| Formula | Space group | System | Method | Remark | Result | experiment |
|---|---|---|---|---|---|---|
| Cd5Hg3Se4Te4 | R3m | - | Stillinger-Weber (force field) | - | isotropic shear modulus μ (Hill approximation) 20.76 GPa; Young's modulus (Voigt–Reuss–Hill average) 54.28 GPa; C11 76.94 GPa; C12 33.30 GPa; C13 30.56 GPa; C33 80.29 GPa | - |
| La2ZnO4 | I4/mmm | - | PET-OMat-S (machine-learned potential) | - | isotropic shear modulus μ (Hill approximation) 49.48 GPa; Young's modulus (Voigt–Reuss–Hill average) 130.8 GPa; C11 200.8 GPa; C12 147.9 GPa; C13 56.43 GPa; C33 192.6 GPa | - |
| MgGa2 | Fd-3m | - | PET-OMAD-S (machine-learned potential) | - | isotropic shear modulus μ (Hill approximation) 9.90 GPa; Young's modulus (Voigt–Reuss–Hill average) 27.88 GPa; C11 58.73 GPa; C12 46.51 GPa; C44 13.68 GPa; Poisson's ratio (Hill) 0.408 | - |
| Zr4CN3 | Pm | - | MACE-MPA-0 (machine-learned potential) | - | isotropic shear modulus μ (Hill approximation) 63.98 GPa; Young's modulus (Voigt–Reuss–Hill average) 173.4 GPa; Poisson's ratio (Hill) 0.355; speed of sound (longitudinal, polycrystalline) 6.780 km s⁻¹; speed of sound (shear waves, polycrystal) 3.212 km s⁻¹; Debye temperature (elastic) 446.2 K | - |
| MgCdHgS3 | Cm | - | PET-OMAD-S (machine-learned potential) | - | isotropic shear modulus μ (Hill approximation) 16.36 GPa; Young's modulus (Voigt–Reuss–Hill average) 44.87 GPa; Poisson's ratio (Hill) 0.371; speed of sound (longitudinal, polycrystalline) 4.005 km s⁻¹; speed of sound (shear waves, polycrystal) 1.813 km s⁻¹; Debye temperature (elastic) 210.7 K | - |
| CdHgZn6S8 | P3m1 | - | PET-MAD-S 1.6 (machine-learned potential) | - | isotropic shear modulus μ (Hill approximation) 26.36 GPa; Young's modulus (Voigt–Reuss–Hill average) 70.20 GPa; C11 104.5 GPa; C12 52.52 GPa; C13 44.33 GPa; C33 135.9 GPa | - |
| LiLuAg2P2 | P-3m1 | - | PBEsol | - | isotropic shear modulus μ (Hill approximation) 37.80 GPa; Young's modulus (Voigt–Reuss–Hill average) 99.70 GPa; C11 184.1 GPa; C12 75.37 GPa; C13 47.93 GPa; C33 133.0 GPa | - |
| NaAlTe2 | R-3m | - | MACE-MPA-0 (machine-learned potential) | - | isotropic shear modulus μ (Hill approximation) 19.29 GPa; Young's modulus (Voigt–Reuss–Hill average) 47.64 GPa; C11 68.44 GPa; C12 24.41 GPa; C13 11.04 GPa; C33 47.71 GPa | - |
| CuAuSn8 | C222 | - | SevenNet-l3i5 (machine-learned potential) | - | isotropic shear modulus μ (Hill approximation) 8.16 GPa; Young's modulus (Voigt–Reuss–Hill average) 23.18 GPa; Poisson's ratio (Hill) 0.419; speed of sound (longitudinal, polycrystalline) 2.731 km s⁻¹; speed of sound (shear waves, polycrystal) 1.017 km s⁻¹; Debye temperature (elastic) 116.8 K | - |
| SiO2 | C2221 | at 4 GPa | PET-OMAD-S (machine-learned potential) | - | isotropic shear modulus μ (Hill approximation) 24.87 GPa; Young's modulus (Voigt–Reuss–Hill average) 60.93 GPa; Poisson's ratio (Hill) 0.225; speed of sound (longitudinal, polycrystalline) 5.236 km s⁻¹; speed of sound (shear waves, polycrystal) 3.119 km s⁻¹; Debye temperature (elastic) 437.1 K | SiO2 (P3121) at ambient pressure: transverse speed of sound = 4.05 km/s (Voigt-Reuss-Hill average of measured elastic constants); SiO2 (amorphous) at ambient pressure: shear modulus = 31.5 GPa (fused silica fibre), Poisson's ratio = 0.17, longitudinal speed of sound = 5968 m/s (293 K); SiO2 (amorphous, fused quartz) at ambient pressure: Young's modulus = 70 GPa; SiO2 (α, P3121) at ambient pressure: Debye temperature = 572 K (calorimetric, from low-temperature specific heat) |
| In4PAs2Sb | R3m | - | PBEsol | - | isotropic shear modulus μ (Hill approximation) 24.47 GPa; Young's modulus (Voigt–Reuss–Hill average) 63.70 GPa; C11 90.06 GPa; C12 37.98 GPa; C13 31.26 GPa; C33 99.98 GPa | - |
| Fe2Zn2OTe3 | C222 | - | PET-OMat-S (machine-learned potential) | - | isotropic shear modulus μ (Hill approximation) 11.49 GPa; Young's modulus (Voigt–Reuss–Hill average) 31.49 GPa; Poisson's ratio (Hill) 0.371; speed of sound (longitudinal, polycrystalline) 3.101 km s⁻¹; speed of sound (shear waves, polycrystal) 1.405 km s⁻¹; Debye temperature (elastic) 166.1 K | - |
| Ag2ZnSiS2TeSe | P1 | - | MACE-MPA-0 (machine-learned potential) | - | isotropic shear modulus μ (Hill approximation) 15.44 GPa; Young's modulus (Voigt–Reuss–Hill average) 41.75 GPa; highest zone-center phonon frequency of the computed cell 438.6 cm⁻¹; excess enthalpy over a mechanical mixture of C2 Ag2ZnSiS2Te2 and C2 Ag2ZnSiS2Se2 3.370 meV per atom; Poisson's ratio (Hill) 0.352; speed of sound (longitudinal, polycrystalline) 3.703 km s⁻¹ | - |
| KRbH2F4 | I422 | - | vdW-DF2 | - | isotropic shear modulus μ (Hill approximation) 15.46 GPa; Young's modulus (Voigt–Reuss–Hill average) 40.30 GPa; C11 54.98 GPa; C12 30.68 GPa; C13 21.34 GPa | - |
| BaSrFe2S6 | Fm-3m | - | r2SCAN | doubtful | isotropic shear modulus μ (Hill approximation) 26.66 GPa; Young's modulus (Voigt–Reuss–Hill average) 70.45 GPa; C11 104.2 GPa; C12 46.41 GPa; C44 25.27 GPa; Poisson's ratio (Hill) 0.321 | - |
| Zn3Cd3Se2Te4 | P3m1 | - | PBEsol | - | isotropic shear modulus μ (Hill approximation) 16.51 GPa; Young's modulus (Voigt–Reuss–Hill average) 44.28 GPa; C11 65.95 GPa; C12 35.72 GPa; C13 31.53 GPa; C33 91.64 GPa | - |
| SrMgZn2F8 | Cmmm | - | PBEsol | - | isotropic shear modulus μ (Hill approximation) 30.68 GPa; Young's modulus (Voigt–Reuss–Hill average) 82.62 GPa; Poisson's ratio (Hill) 0.347; speed of sound (longitudinal, polycrystalline) 5.589 km s⁻¹; speed of sound (shear waves, polycrystal) 2.708 km s⁻¹ | - |
| Au2Ag3 | R-3m | - | EAM (force field) | - | isotropic shear modulus μ (Hill approximation) 33.07 GPa; Young's modulus (Voigt–Reuss–Hill average) 91.01 GPa; C11 187.1 GPa; C12 106.0 GPa; C13 84.91 GPa; C33 177.1 GPa | - |
| Lu3ScS3O4 | Amm2 | - | MACE-MPA-0+D3(BJ) (machine-learned potential) | - | isotropic shear modulus μ (Hill approximation) 47.33 GPa; Young's modulus (Voigt–Reuss–Hill average) 123.5 GPa; highest zone-center phonon frequency of the computed cell 529.3 cm⁻¹; excess enthalpy over a mechanical mixture of Amm2 Lu4S3O4 and Amm2 Sc4S3O4 -2.788 meV per atom; Poisson's ratio (Hill) 0.305; speed of sound (longitudinal, polycrystalline) 4.815 km s⁻¹ | - |
| InGaAl3Sb5 | Imm2 | - | PET-OMat-S (machine-learned potential) | - | isotropic shear modulus μ (Hill approximation) 25.16 GPa; Young's modulus (Voigt–Reuss–Hill average) 63.51 GPa; Poisson's ratio (Hill) 0.262; empirically estimated Vickers hardness 3.799 GPa; speed of sound (longitudinal, polycrystalline) 4.106 km s⁻¹; speed of sound (shear waves, polycrystal) 2.331 km s⁻¹ | - |
| SrYAuSe3 | Cmcm | - | PET-OMAD-S (machine-learned potential) | - | isotropic shear modulus μ (Hill approximation) 17.65 GPa; Young's modulus (Voigt–Reuss–Hill average) 47.38 GPa; highest zone-center phonon frequency of the computed cell 187.5 cm⁻¹; Poisson's ratio (Hill) 0.342; speed of sound (longitudinal, polycrystalline) 3.261 km s⁻¹; speed of sound (shear waves, polycrystal) 1.598 km s⁻¹ | - |
| La2Sn3SiSb2 | Fmmm | - | PET-OMat-S (machine-learned potential) | - | isotropic shear modulus μ (Hill approximation) 25.96 GPa; Young's modulus (Voigt–Reuss–Hill average) 67.56 GPa; highest zone-center phonon frequency of the computed cell 148.4 cm⁻¹; Poisson's ratio (Hill) 0.301; speed of sound (longitudinal, polycrystalline) 3.613 km s⁻¹; speed of sound (shear waves, polycrystal) 1.927 km s⁻¹ | - |
| SrCa5Te6 | C2/m | - | MACE-MPA-0 (machine-learned potential) | - | isotropic shear modulus μ (Hill approximation) 23.43 GPa; Young's modulus (Voigt–Reuss–Hill average) 57.12 GPa; Poisson's ratio (Hill) 0.219; speed of sound (longitudinal, polycrystalline) 3.876 km s⁻¹; speed of sound (shear waves, polycrystal) 2.325 km s⁻¹; Debye temperature (elastic) 237.2 K | - |
| Cs2S2O5 | P1 | - | PBEsol | - | isotropic shear modulus μ (Hill approximation) 5.26 GPa; Young's modulus (Voigt–Reuss–Hill average) 14.06 GPa; highest zone-center phonon frequency of the computed cell 1092 cm⁻¹; Poisson's ratio (Hill) 0.336; speed of sound (longitudinal, polycrystalline) 2.548 km s⁻¹; speed of sound (shear waves, polycrystal) 1.266 km s⁻¹ | - |